Within PBEsol, As2 Sb1 Zn1 (#8) (remark: doubtful) is found to have an average v_F of 7.407 10⁵ m/s.

Within r2SCAN, TiSiO4 (Cmmm) (remark: without LO-TO splitting) is found to have a highest phonon wavenumber at q = 0 (without LO–TO splitting) of 874 1/cm.

Hg1 S3 Se3 Zn5 (#156) was studied in Stillinger-Weber (force field), where its arithmetic mean of the Voigt and Reuss shear moduli equals 30.93 GPa, its Hill Young's modulus E_H equals 81.68 GPa, its elastic constant C11 equals 114.4 GPa, its elastic constant C12 equals 54.29 GPa, its elastic constant C13 equals 53.51 GPa and its elastic constant C33 equals 132.8 GPa.

Within r2SCAN+SOC, C1 V2 Zr1 (#194) is found to have a calculated E_gap of 0.00 eV.

Within rVV10, rhombohedral graphite (carbon) (#166) (uniaxially strained by +1% along [11-20]) is found to have a lowest optical phonon frequency at Γ (imaginary shown as negative) of 860.2 1/cm.

Within HSE06, Cu2 Ni1 Ta4 (#65) is found to have a formation energy from the elements of 0.03 eV/atom.

Within LDA, Cd2 Hg2 Mg1 S5 (#44) is found to have a cell volume per atom of 24.1 Å3/atom.

SrIr3Ga2 (P6/mmm) was studied in rev-vdW-DF2 (remark: without LO-TO splitting), where its highest phonon wavenumber at q = 0 (without LO–TO splitting) equals 269 1/cm.

Al2 Se1 Te1 (#160) was studied in r2SCAN+rVV10, where its cell volume per atom equals 28.1 Å3/atom.

Within LAK, N1 V1 Zr2 (#71) (remark: doubtful: it includes the strain energy of another functional's geometry) is found to have a formation energy from the elements of -0.84 eV/atom.

Within HISS, NiZn2Al6 (P-62m) is found to have a compression modulus of 91 GPa.

LaTe2 (lanthanum ditelluride) (#12) (uniaxially strained by +1.5% along [100], zero transverse strain) was studied in PBEsol, where its energy difference ΔE with respect to the unstrained lattice equals 1.471 meV/atom and its axial stress under uniaxial loading (tensile positive) equals 0.866 GPa.

baddeleyite titania (ε_biax = -1.5% in the (001) plane) was studied in r2SCAN (remark: without LO-TO splitting), where its highest phonon wavenumber at q = 0 (without LO–TO splitting) equals 822 1/cm. Experiment gives unstrained TiO2 (rutile, P42/mnm) a highest zone-centre phonon of 826 cm⁻¹ (Raman-active B2g mode).

Within r2SCAN, PdF4 (palladium tetrafluoride) (#43) is found to have a lattice constant a of 9.153 Å, a unit cell dimension b of 9.431 Å, a theoretical density of 4.847 g/cc and a mean nearest-neighbour distance of 1.884 Å. In the lab, PdF4 (Fdd2) shows a = 9.24, b = 9.339, c = 5.828 Å (diffraction, on the paper's own axes).

Within LDA, Br6 Ge1 K2 Pb1 (#146) (external pressure of 1.5 GPa) is found to have a lowest optical phonon frequency at Γ (imaginary shown as negative) of 37.44 1/cm.

Within SG4, Al1 O6 Sc1 Y2 (#12) is found to have a cell volume per atom of 11.2 Å3/atom.

Within r2SCAN, Cs3 F4 Fr3 H2 (#12) is found to have an electron band mass of 0.44 m₀.

Within rVV10, Hf1 Se2 Te2 Zr1 (#187) is found to have a cell volume per atom of 28.6 Å3/atom.

L10 CoPt (#123) (uniaxially strained by -2.4% along [110]) was studied in PBEsol, where its lowest optical phonon frequency at Γ (imaginary shown as negative) equals 147.5 1/cm.

AlGaS5 (I-4) was studied in PBEsol (remark: without LO-TO splitting), where its highest phonon wavenumber at q = 0 (without LO–TO splitting) equals 466 1/cm.

Within PBEsol, As4 Ga3 In2 Sb1 (#160) (ε_biax = -1% in the (0001) plane) is found to have an energy difference ΔE with respect to the unstrained lattice of 1.999 meV/atom and an average of the two in-plane principal stresses (tension taken as positive) of -1.249 GPa.

Mg4OTe3 (R3m) was studied in MACE-MPA-0 (machine-learned potential), where its lowest optical phonon frequency at Γ (imaginary shown as negative) equals -213.3 1/cm.

Within HSE06, wurtzite zinc(II) sulfide (#186) (uniaxially strained by +0.75% along [1-100]) is found to have a calculated E_gap of 3.28 eV. When unstrained ZnS (2H, P63mc) is measured, the band gap is 3.91 eV (2 K, gap at Gamma).

Within r2SCAN-L, HfZrO4 (Cmmm) (+0.5% biaxial strain in the (100) plane) is found to have a calculated E_g^dir of 3.768 eV.